DFT results

MACE-MPA-0+D3(BJ) (machine-learned potential) predicts that cubic NaTaO$_3$ (space group No. 221) has a volume of 12 Å³/atom. Experimentally, NaTaO3 (Pm-3m) has a volume of 12.15 Å³/atom (diffraction).

PET-OMat-S (machine-learned potential) gives WMoO$_6$ (space group No. 129) ((001) plane strained biaxially by +3%) a volume of 15 Å³/atom.

DFT (PBEsol) predicts that LaYO$_3$ (space group No. 164) has a volume of 15 Å³/atom.

PET-OMat-S (machine-learned potential) gives Si$_6$CGe$_5$ (space group No. 156) ((0001) plane strained biaxially by -0.8%) a volume of 20 Å³/atom.

DFT (PBE) predicts that LuFe2Ga (space group Pnma) has a volume of 16 Å³/atom.

SevenNet-l3i5 (machine-learned potential) predicts that BaCaMn$_2$Bi$_4$ (space group No. 99) (remark: not the ground state) has a volume of 30 Å³/atom.

PET-OMAD-S+D3(BJ) (machine-learned potential) predicts that NaAgSc2S4 (space group C2/m) (at 1 GPa) has a volume of 18 Å³/atom.

PBE+D3 predicts that InGaO$_2$ (space group No. 160) has a volume of 15 Å³/atom.

PET-OMat-S (machine-learned potential) gives YSc$_2$In$_2$N$_5$ (space group No. 160) ((0001) plane strained biaxially by +1.6%) a volume of 13 Å³/atom.

r2SCAN meta-GGA gives ScGaAl2As4 (space group P4/mmm) a volume of 19 Å³/atom.

DFT (PBE) predicts that AuIn (space group No. 123) (relaxed from Cmmm) has a volume of 21 Å³/atom.

GFN1-xTB (tight binding) gives PbSi$_7$C$_4$ (space group No. 156) a volume of 16 Å³/atom.